triclinic C₄H₁₀Br₂CuN₁₀ [P1̄]; r2SCAN+rVV10; max. atomic spin moment m_s 0.580 μB
trigonal In₂PdAu₃Sn₃ [P3m1]; r2SCAN+rVV10; DOS near E_F (about ±0.2 eV) 0.337 states/eV per atom
monoclinic Ca₂Al₂SiGeO₈F₂ [C2]; hybrid DFT (HSE06); bulk modulus 129 GPa
orthorhombic MgAgZn₂Se₄ [Ama2]; DFT (LDA) (remark: doubtful: it includes the strain energy of another functional's geometry); relative energy vs. I4̄2m ordering -13.09 meV per atom
orthorhombic Zr₂MnRh [Cmmm]; DFT (r2SCAN); DOS near E_F (about ±0.2 eV) 0.337 states/eV per atom
tetragonal Nb₇Ge [I4/mmm]; MACE-MPA-0 (machine-learned potential); formation enthalpy -0.08 eV per atom
orthorhombic Mn₂Fe₃Pt₂Co [Pmm2]; DFT-PBEsol; formation enthalpy -0.01 eV per atom
Cr4BC [I422], +1.6% biaxial strain in the (001) plane, other dimensions held; M11-L; DOS near E_F (about ±0.2 eV) 0.756 states/eV per atom
orthorhombic Ir₃Fe₃Cu₂ [Cmmm], -1.2% biaxial strain parallel to (001); hybrid DFT (HSE06) (remark: doubtful); energy difference ΔE with respect to the unstrained lattice 4.152 meV per atom; direction-averaged in-plane stress σ_ip (positive for tension) -4.286 GPa
tetragonal Ti₃Pd₅ [P4/mmm], at 15 GPa; r2SCAN+SOC; DOS near E_F (about ±0.2 eV) 0.588 states/eV per atom
tetragonal Cs₂HAuBr₆ [I4/mmm]; hybrid DFT (HSE06); mass density 4.444 g cm⁻³; avg. NN distance r_NN 2.519 angstrom; lattice parameter along the a axis 8.147 angstrom; c lattice constant 10.62 angstrom; average distance from the Br site to the atoms in its nearest-neighbour shell 2.194 angstrom
trigonal InGa₃Al₄N₈ [P3m1], under uniaxial strain of +1.5% in the [0001] direction; DFT (r2SCAN); hole effective mass (harmonic mean over directions) 0.791 m₀; energy difference ΔE with respect to the unstrained lattice 2.836 meV per atom; longitudinal stress in uniaxial tension (+) or compression (−) 5.324 GPa
rhombohedral RuCoNi₂Si₈ [R3̄m], under uniaxial strain of -3% in the [11̄00] direction; vdW-DF2; computed bandgap 0.00 eV
La2Ni4GaAl3 [P-4m2]; DFT-PBEsol; mass density 6.436 g cm⁻³; avg. NN distance r_NN 2.558 angstrom; lattice parameter along the a axis 4.239 angstrom; c lattice constant 9.522 angstrom; average distance from the Ni site to the atoms in its nearest-neighbour shell 2.422 angstrom
Cu4P6N12O [I-43m]; PET-OMat-S (machine-learned potential); G_Hill 54.31 GPa; E_VRH 144.6 GPa; elastic tensor component C11 200.4 GPa; elastic tensor component C12 114.5 GPa; elastic tensor component C44 63.53 GPa; Hill-averaged Poisson ratio 0.332
hexagonal UFe₃B₂ [P6/mmm]; PBEsol+SOC; average volume per atom 10.3 Å3/atom [measured: volume = 11.04 Å³/atom (diffraction)]
tetragonal ErAuAg [I4mm]; PBEsol+SOC; DOS near E_F (about ±0.2 eV) 2.327 states/eV per atom; max. atomic spin moment m_s 2.393 μB; maximum magnitude of the site-projected orbital moment 3.333 μB
cubic C₄H₁₂Br₄FeP [F4̄3m], (001) biaxial strain, ε_∥ = +2%, ε_⊥ = 0; HSE06+D3; max. atomic spin moment m_s 3.952 μB; energy difference ΔE with respect to the unstrained lattice 0.295 meV per atom; direction-averaged in-plane stress σ_ip (positive for tension) 0.286 GPa
rhombohedral LiScTi₂O₆ [R3]; vdW-DF-C09 (remark: doubtful: it includes the strain energy of another functional's geometry); formation enthalpy -3.37 eV per atom
hexagonal Sc₃SnN₂ [P6₃/mmc]; r2SCAN+D3(BJ); average volume per atom 14.8 Å3/atom
orthorhombic PbZrSe₃ [Pnma]; DFT (LDA); hole effective mass (harmonic mean over directions) 0.668 m₀
orthorhombic CaLaNi₂Si₄ [Amm2]; HSE12; average volume per atom 17.2 Å3/atom
tetragonal CClN [I4mm], at 1.5 GPa; BLYP+D3; hole effective mass (harmonic mean over directions) 1.323 m₀
orthorhombic CoPtNi₂Si₅ [Imm2], +4.5% biaxial strain parallel to (001); r2SCAN+rVV10; DOS near E_F (about ±0.2 eV) 0.394 states/eV per atom